DFT results

LDA predicts that monoclinic ordered Ga1.5Al0.5BN3 (Cm, #8) has a volume of 12.5 Å³/atom.

LDA gives trigonal In2AlNP2 (P3m1, #156) (external pressure of 4.5 GPa) a theoretical band gap of 0.00 eV.

PET-MAD-S 1.6 (machine-learned potential) predicts that paraelectric lithium metaniobate (R-3c, #167) (+0.5% (0001) biaxial strain) has a volume of 10.7 Å³/atom. Experimentally, unstrained LiNbO3 (R-3c) has a volume of 10.29 Å³/atom (diffraction).

LDA predicts that monoclinic PdPtNi2O4 (C2/m, #12) has a theoretical band gap of 0.00 eV.

SevenNet-l3i5 (machine-learned potential) predicts that tetragonal RuCo2PtSi8 (P4/mmm, #123) (remark: doubtful: it relaxed to a cell whose proportions differ from the given one's by over 8%) has an elastic constant C44 of 56.13 GPa, a Poisson's ratio (Hill average) of 0.405, a longitudinal speed of sound in a polycrystal of 5.766 km/s, a transverse speed of sound in a polycrystal of 2.300 km/s and an elastic Debye temperature of 321.4 K.

PBE gives hexagonal Mn2SbPb (P-6m2, #187) (-1% (0001) biaxial strain) a volume of 21.1 Å³/atom.

PBEsol predicts that trigonal dimagnesium silicate (P-3m1, #164) (under uniaxial strain of +1% in the [0001] direction) has an electron effective mass of 0.40 m_e.

RPBE predicts that hexagonal dimanganese phosphide (P-62m, #189) has a volume of 12.0 Å³/atom. As measured, it has a volume of 12.26 Å³/atom (diffraction).